crystal & symmetry & system & measured & method & remark & result \\
\hline
monoclinic BaIrO3 & C2/m & - & a = 10.018, b = 5.752, c = 15.187 Å (single crystal, 295 K, single-crystal XRD, on the paper's own axes) & r2SCAN & - & a-axis length 10.03 Å; b 5.759 Å; unit-cell edge length c 15.15 Å; interaxial angle β in the conventional cell 104.1 deg \\
W3Mo2S7Se3 & Cm & N incorporated on the S sublattice (site 5 of 7), 1 in every 14 substituted & - & OFR2 & doubtful: it includes the strain energy of another functional's geometry & energy of substitution 1.38 eV \\
Ga3BAs4 & P1 & Te incorporated on the B sublattice, 1 in every 4 substituted & - & PET-OMat-S (machine-learned potential) & - & energy of substitution 0.62 eV \\
FePt2Ni & P4/mmm & Mn incorporated on the Fe sublattice, 1 in every 8 substituted & - & BEEF-vdW & doubtful: it includes the strain energy of another functional's geometry & energy of substitution -0.55 eV \\
TiSe2 & R-3m & sheet, 1 layer & - & optB88-vdW & - & mean density of states in a window of roughly ±0.2 eV centred on E_F 0.327 states/eV per atom \\
Ag3AsO4 & P-43n & Se substituting for As, 1 in 4 & - & AM05 & - & mean density of states in a window of roughly ±0.4 eV centred on E_F 0.051 states/eV per atom \\
ScZrN2 (11-20) surface & R-3m & 6.4 Å thick film & - & r2SCAN & - & average nearest-neighbour interatomic distance 2.118 Å; separation of the film's two opposite outermost atomic planes 4.601 Å; shortest nearest-neighbor distance 2.108 Å \\
BaCu2Al & R-3m & (10-10) surface, 7.4 Å film & - & LDA & doubtful & mean density of states in a window of roughly ±0.2 eV centred on E_F 0.530 states/eV per atom \\
Ca4Mg5Sc (1 1 0) surface & P4/mmm & 8.0 Å thick film & - & LDA & - & work function φ 2.28 eV \\
NbNi2Al & P6_3/mmc & - & - & PBEsol+DMFT & - & maximum long-time d-shell magnetic moment in the paramagnetic phase 0.065 μ_B; maximum equal-time d-shell moment 1.756 μ_B; quasiparticle mass enhancement 1.263 \\
Nb4SnC2S (11-20) surface & P-6m2 & 6.5 Å thick film & - & r2SCAN & - & average nearest-neighbour interatomic distance 2.281 Å; separation of the film's two opposite outermost atomic planes 5.490 Å; shortest nearest-neighbor distance 2.091 Å \\
GeCu2O4 & C2/c & - & GeCu2O4 (I41/amd): ordered moment 0.89 μB (for Cu, 2 K, neutron powder diffraction) & PBEsol+U & - & maximum local spin moment 0.692 μ_B \\
ZrFeNiPd3 & R3m & - & - & r2SCAN-L & - & mean density of states in a window of roughly ±0.4 eV centred on E_F 0.928 states/eV per atom; degree of spin polarisation around E_F -52.59 %; maximum local spin moment 3.079 μ_B \\
Ca2LaN2 & R-3m & neutral La antisite on the Ca site, simulation box of 35 atoms & - & rVV10 & - & mean density of states in a window of roughly ±0.4 eV centred on E_F 0.255 states/eV per atom \\
Ba4AsSe2 & Cmcm & - & - & GAM & - & mean density of states in a window of roughly ±0.4 eV centred on E_F 0.550 states/eV per atom \\
SrRhPdP2 (1 0 0) surface & I-4m2 & 6.2 Å thick film & - & r2SCAN+rVV10 & - & work function φ 3.73 eV \\
SrAg2S2 & P-3m1 & - & - & PET-MAD-S 1.6 (machine-learned potential) & - & bulk modulus 56 GPa \\
SrIr2As2 & I4/mmm & Sn incorporated on the As sublattice, 1 in every 10 substituted & - & PBEsol & - & mean density of states in a window of roughly ±0.4 eV centred on E_F 0.408 states/eV per atom \\
La4RuAu & C2/c & - & - & PBEsol & - & elastic-constant Debye temperature T_D 143.5 K \\
BaCdS2 & Pnma & Zn substituting for Cd, 1 in 8 & - & PBEsol & - & a-axis length 7.180 Å; b 4.133 Å; unit-cell edge length c 13.83 Å; mean distance between the dopant and its 5 nearest neighbours 2.656 Å; per-atom volume change ΔV/V_0 -0.116 % \\
SrAsH & P2_1/m & neutral As vacancy, supercell size: 48 atoms, reference: pure elements & - & mBEEF & doubtful: it includes the strain energy of another functional's geometry & E_f 2.12 eV \\
Zn3V2O8 & R-3m & - & Zn3V2O8 (orthorhombic ambient phase, Cmce): bulk modulus 120 GPa (300 K, high-pressure synchrotron powder XRD) & HSE06 & - & bulk modulus 131 GPa \\
ScCuOS (1 0 1) surface & P4/nmm & 13.2 Å thick film & - & HSE06 & doubtful: it includes the strain energy of another functional's geometry & γ_surf 0.17 J m-2 \\
Ga8P5As3 & P1 & neutral Ga vacancy (site 1 of 8), 32-atom cell & - & r2SCAN & - & average nearest-neighbor outward relaxation at the defect site -0.070 Å; largest atomic shift in the host crystal 0.126 Å \\